Calculated properties

LuNiRu in #74
functional: DFT (r2SCAN)
formation energy from the elements: -0.4 eV per atom

Li<sub>2</sub>Pd<sub>3</sub>Sn<sub>2</sub> in #160
functional: r2SCAN+rVV10
formation energy from the elements: -0.6 eV per atom

CrB-type LaGa
functional: DFT (r2SCAN)
formation energy from the elements: -0.7 eV per atom

cubic CaZrO3 in Pm-3m, no spin
functional: DFT (r2SCAN)
formation energy from the elements: -3.4 eV per atom
experimental value: CaZrO3 (Pnma): formation enthalpy -1766.9 kJ/mol (298 K)

BiSe<sub>2</sub> in #166
functional: r2SCAN+D4
formation energy from the elements: -0.2 eV per atom

K<sub>3</sub>TaTe<sub>4</sub> in #62
functional: r2SCAN+rVV10
formation energy from the elements: -0.9 eV per atom

Cd<sub>2</sub>TeS in #33
functional: r2SCAN+rVV10
formation energy from the elements: -0.6 eV per atom

Y<sub>11</sub>Ni<sub>4</sub>In<sub>9</sub> in #65
functional: DFT (r2SCAN)
formation energy from the elements: -0.6 eV per atom

ZrTiC<sub>2</sub> in #12, no spin
functional: DFT (r2SCAN)
formation energy from the elements: -0.9 eV per atom

Ta<sub>8</sub>Zn in #139
functional: DFT (r2SCAN)
formation energy from the elements: 0.0 eV per atom

La2Ni4GeP3 in P4mm
functional: DFT (r2SCAN)
formation energy from the elements: -1.0 eV per atom

LiCu<sub>2</sub>O<sub>2</sub> in #62
functional: DFT (r2SCAN)
formation energy from the elements: -1.1 eV per atom
experimental value: formation enthalpy -555.8 kJ/mol (powder, 298 K, HCl solution calorimetry at room temperature)

LaPd<sub>2</sub>In in #194
functional: DFT (r2SCAN)
formation energy from the elements: -0.8 eV per atom

Sc<sub>3</sub>Zr<sub>4</sub>N<sub>8</sub> in #12
functional: DFT (r2SCAN)
formation energy from the elements: -1.9 eV per atom

Hf<sub>4</sub>N<sub>5</sub> in #12
functional: DFT (r2SCAN)
formation energy from the elements: -1.9 eV per atom

Ti<sub>2</sub>VC<sub>2</sub> in #12
functional: DFT (r2SCAN)
formation energy from the elements: -0.8 eV per atom

CaBe<sub>2</sub>P<sub>2</sub> in #164
functional: hybrid DFT (HSE06)
formation energy from the elements: -0.8 eV per atom

Fe11Co5 in P4/mmm
functional: DFT (r2SCAN)
formation energy from the elements: -0.2 eV per atom

Ba2ZnS3 in Pnma
functional: r2SCAN+rVV10
formation energy from the elements: -2.0 eV per atom

Mg<sub>2</sub>Te<sub>3</sub>O<sub>8</sub> in #15
functional: DFT (r2SCAN)
formation energy from the elements: -1.8 eV per atom

BaAs<sub>3</sub> in #12
functional: hybrid DFT (HSE06)
formation energy from the elements: -0.7 eV per atom

Hf<sub>3</sub>Ta<sub>2</sub>Al<sub>3</sub> in #193, no spin
functional: DFT (r2SCAN)
formation energy from the elements: -0.4 eV per atom

Cu2SmSn2 in P4/nmm
functional: DFT (r2SCAN)
formation energy from the elements: -0.4 eV per atom

Fe<sub>2</sub>CuGe<sub>2</sub> in #51
functional: DFT (r2SCAN)
formation energy from the elements: 0.0 eV per atom